1. AcLaO2Te [Cmmm]: DFT (r2SCAN) electronic dielectric permittivity ε_el (r2SCAN meta-GGA) 5.85
2. Al2TeO6 [P42/mnm]: DFT (r2SCAN) electronic dielectric permittivity ε_el (r2SCAN meta-GGA) 3.54
3. La2BaTe4 [P2/m]: DFT (r2SCAN) electronic dielectric permittivity ε_el (r2SCAN meta-GGA) 6.23
4. gamma-TeO2: DFT (r2SCAN) electronic dielectric permittivity ε_el (r2SCAN meta-GGA) 4.56; vs measured: TeO2 (alpha, tetragonal paratellurite, P41212): electronic permittivity 5.38 (single crystal, along c, 300 K, FT-IR reflectance)
5. CuRbBr2 [P42/m]: DFT (r2SCAN) electronic dielectric permittivity ε_el (r2SCAN meta-GGA) 2.62
6. Na4BaAs2 [R-3m]: DFT (r2SCAN) electronic dielectric permittivity ε_el (r2SCAN meta-GGA) 7.53
7. Sr5Mg6Hg4P10 [C2/m]: DFT (r2SCAN) electronic dielectric permittivity ε_el (r2SCAN meta-GGA) 9.18
8. ScAuO2 [R-3m]: DFT (r2SCAN) electronic dielectric permittivity ε_el (r2SCAN meta-GGA) 6.62
9. Ba2InSbSe5 [Cmc21]: DFT (r2SCAN) electronic dielectric permittivity ε_el (r2SCAN meta-GGA) 7.65
10. In2LiSbO6 [Pmn21]: DFT (r2SCAN) electronic dielectric permittivity ε_el (r2SCAN meta-GGA) 3.79
11. RhCoMgO4 [Imma]: DFT (r2SCAN) electronic dielectric permittivity ε_el (r2SCAN meta-GGA) 6.14
12. Ba2Ag2Te3 [R-3m]: DFT (r2SCAN) electronic dielectric permittivity ε_el (r2SCAN meta-GGA) 7.12
13. TlPb2Nb3O10 [Pmc21]: DFT (r2SCAN) electronic dielectric permittivity ε_el (r2SCAN meta-GGA) 5.36
14. Dion–Jacobson Nb3Ba2CsO10: DFT (r2SCAN) electronic dielectric permittivity ε_el (r2SCAN meta-GGA) 4.40
15. Cu3LiS2 [P-4m2]: DFT (r2SCAN) electronic dielectric permittivity ε_el (r2SCAN meta-GGA) 10.96
16. CeBaRb2O4 [C2/m]: DFT (r2SCAN) electronic dielectric permittivity ε_el (r2SCAN meta-GGA) 3.70
17. Zn2SbI [I-42d]: DFT (r2SCAN) electronic dielectric permittivity ε_el (r2SCAN meta-GGA) 7.76
18. NaCs2AsBr6 [Fm-3m]: DFT (r2SCAN) electronic dielectric permittivity ε_el (r2SCAN meta-GGA) 3.70
19. K3BP2 [C2/c]: DFT (r2SCAN) electronic dielectric permittivity ε_el (r2SCAN meta-GGA) 4.05
20. CdGe2S4 [I-4]: DFT (r2SCAN) electronic dielectric permittivity ε_el (r2SCAN meta-GGA) 7.89
21. SnNaN [P63mc]: DFT (r2SCAN) electronic dielectric permittivity ε_el (r2SCAN meta-GGA) 7.51
22. PtP2H2 [Pbca]: DFT (r2SCAN) electronic dielectric permittivity ε_el (r2SCAN meta-GGA) 9.56
23. YLiI4 [P2/m]: DFT (r2SCAN) electronic dielectric permittivity ε_el (r2SCAN meta-GGA) 4.03
24. SrTeO3 [Ama2]: DFT (r2SCAN) electronic dielectric permittivity ε_el (r2SCAN meta-GGA) 4.01